Computed values

hexagonal Ag1 Ba1 Bi1 [#194] / GGA-PBE / elastic stiffness c44: 18.46 GPa / Hill-averaged Poisson ratio: 0.240 / polycrystalline longitudinal sound velocity: 2.922 km s⁻¹ / transverse elastic wave velocity in the polycrystal: 1.709 km s⁻¹ / Θ_D (elastic): 172.3 K; vs expt.: Debye temperature 173 K (single crystal, calorimetric, low-temperature Cp/T fit with T^3 and T^5 terms)
Ga1 S1, ultrathin sheet, double layer, interlayer rotation 180°, S at the Ga top site / PBE+D3 / electron affinity (EA): 3.9 eV
orthorhombic Au1 Cu2 Pd1 Sn4 [#25], 2:2 superlattice / GGA-PBEsol / average DOS within approximately ±0.4 eV of the Fermi level: 0.361 states/eV per atom
tetragonal Bi1 Li1 S2 [#123] / vdW-DF-C09 / calculated E_gap: 0.0 eV